## chalcopyrite ZnSnP2 [I-42d, tetragonal]
r2SCANh results
remark: of the electrons alone, at long wavelengths
refractive index: 3.12
birefringence: 0.00840

## α-LiZnPO4
HSE06 results
remark: of the electrons alone, at long wavelengths
refractive index: 1.57
birefringence: 0.00904

## thortveitite-type Mn2P2O7 [C2/m, monoclinic]
revPBE results
remark: of the electrons alone, at long wavelengths
refractive index: 1.83
birefringence: 0.0499
observed: refractive index = 1.695 (at 589 nm)

## Sr3Ga3TaSi2O14 [P321, trigonal]
PBE+D3 results
remark: of the electrons alone, at long wavelengths
refractive index: 1.86
birefringence: 0.0702

## B3 BeTe, on the r2SCAN+rVV10 structure
r²SCAN results
remark: of the electrons alone, at long wavelengths
refractive index: 2.63
birefringence: 0.000
observed: refractive index = 2.65 (at 589 nm)

## cubic double perovskite Ba2YTaO6
HSE06 results
remark: of the electrons alone, at long wavelengths
refractive index: 2.01
birefringence: 0.000

## cubic BAs
LDA results
remark: of the electrons alone, at long wavelengths
refractive index: 3.11
birefringence: 0.000
observed: refractive index = 3.04 (at 908 nm, Fabry-Perot interference)

## cubic KZnF3, on the r2SCAN structure
r2SCAN with independent particles and HSE06's gap, at 589 nm results
refractive index: 1.49
birefringence: 0.000
observed: refractive index = 1.53 (at 589 nm)

## KF [Fm-3m]
r²SCAN results
remark: of the electrons alone, at long wavelengths
refractive index: 1.39
birefringence: 0.000
observed: refractive index = 1.363 (cubic, at 589 nm, 298 K)

## cubic SrTiO3 [Pm-3m]
HSEsol results
remark: of the electrons alone, at long wavelengths
refractive index: 2.26
birefringence: 0.000
observed: refractive index = 2.49 (average index); SrTiO3 (phase not stated): size of the birefringence = 0.0024 (single crystal, fully 18O-substituted, approximate low-temperature maximum, under 1.40 kV/cm along [110], rotating analyzer)

## hexagonal perovskite Ba5Ta4O15, on the r2SCAN+D4 structure
r²SCAN results
remark: of the electrons alone, at long wavelengths
refractive index: 2.10
birefringence: 0.110

## B1 CaS, on the r2SCAN structure
r2SCAN with independent particles and r2SCAN's gap, at 589 nm results
refractive index: 2.31
birefringence: 0.000

## fluorite CdF2 [Fm-3m, cubic], on the r2SCAN+rVV10 structure
r²SCAN results
remark: of the electrons alone, at long wavelengths
refractive index: 1.63
birefringence: 0.000
observed: refractive index = 1.576 (fluorite, single crystal, at 589 nm)

## Ca3Al2Si3O12 [Ia-3d]
r2SCAN+D3 results
remark: of the electrons alone, at long wavelengths
refractive index: 1.75
birefringence: 0.000
observed: refractive index = 1.735 (grossular garnet, natural mineral)

## NaCl-type RbI
HSE06 results
remark: of the electrons alone, at long wavelengths
refractive index: 1.61
birefringence: 0.000
observed: refractive index = 1.608 (at 10000 nm)

## CaTe2O5 [P21/c]
PBE results
remark: of the electrons alone, at long wavelengths
refractive index: 1.91
birefringence: 0.197

## CaTa4O11 [P6_322, hexagonal], on the r2SCAN structure
r2SCAN with independent particles and HSE06's gap, at 589 nm results
refractive index: 2.13
birefringence: 0.0681

## LiIO3 [P63], on the r2SCAN structure
PBEsol results
remark: on the structure from r²SCAN, of the electrons alone, at long wavelengths
refractive index: 1.92
birefringence: 0.136
observed: refractive index = 1.86 (single crystal), size of the birefringence = 0.15 (α, single crystal, approximate, no - ne)

## perovskite TbMnO3
PBEsol+U results
remark: of the electrons alone, at long wavelengths, on the crystal relaxed again in that, with a U of 3.9 eV on Mn
refractive index: 2.55
birefringence: 0.138

## 2H-MoSe2 [P63/mmc]
PBE+U results
remark: of the electrons alone, at long wavelengths
refractive index: 3.75
birefringence: 2.32
observed: refractive index = 4.22, size of the birefringence = 1.44 (layered, uniaxial, at 1550 nm, optically negative, spectroscopic ellipsometry)

## alpha-Al2O3 [R-3c]
r2SCAN0 results
remark: of the electrons alone, at long wavelengths
refractive index: 1.71
birefringence: 0.00555
observed: refractive index = 1.77 (corundum, 298 K), size of the birefringence = 0.0079 (sapphire, single crystal, at 900 nm)

## rock-salt CaO [Fm-3m], on the r2SCAN structure
r2SCAN with independent particles and G0W0's gap, at long wavelengths results
refractive index: 1.76
birefringence: 0.000
observed: refractive index = 1.837 (at 600 nm)

## 6H-perovskite Ba3ZnSb2O9, on the r2SCAN+rVV10 structure
r²SCAN results
remark: of the electrons alone, at long wavelengths
refractive index: 1.99
birefringence: 0.0307

## baghdadite (Ca3ZrSi2O9)
HSEsol results
remark: of the electrons alone, at long wavelengths
refractive index: 1.74
birefringence: 0.0256
observed: refractive index = 1.658 (baghdadite, at 589 nm, middle principal value)

## CsCl-type TlCl
PBE results
remark: of the electrons alone, at long wavelengths
refractive index: 2.25
birefringence: 0.000
observed: refractive index = 2.247 (at 589 nm, 298 K)

## Be3Al2Si6O18 beryl
revPBE results
remark: of the electrons alone, at long wavelengths
refractive index: 1.59
birefringence: 0.00480
observed: refractive index = 1.58 (beryl, at 589.3 nm, emerald), size of the birefringence = 0.006 (beryl, at 589 nm, uniaxial negative)

## Si
revPBE results
remark: of the electrons alone, at long wavelengths
refractive index: 3.58
birefringence: 0.000
observed: refractive index = 3.44 (bulk)

## wolframite-type MnMoO4
BLYP results
remark: of the electrons alone, at long wavelengths
refractive index: 3.44
birefringence: 0.821
observed: MnMoO4 (C2/m): refractive index = 2.11 (mean index, strongly birefringent)

## GaN, on the r2SCAN structure
PBEsol results
remark: on the structure from r²SCAN, of the electrons alone, at long wavelengths
refractive index: 2.43
birefringence: 0.0375
observed: refractive index = 2.3 (wurtzite, at 1550 nm)

## ZrTe3O8 [Ia-3, cubic]
PBE+D3 results
remark: of the electrons alone, at long wavelengths
refractive index: 2.23
birefringence: 0.000

## rocksalt CsF [Fm-3m, cubic]
B3LYP results
remark: of the electrons alone, at long wavelengths
refractive index: 1.47
birefringence: 0.000
observed: refractive index = 1.472 (cubic, single crystal, at 1000 nm, 298 K)

## BaZnF4 [Cmc21]
r2SCAN+D3 results
remark: of the electrons alone, at long wavelengths
refractive index: 1.56
birefringence: 0.0309
observed: refractive index = 1.524 (at 530 nm, greatest principal value)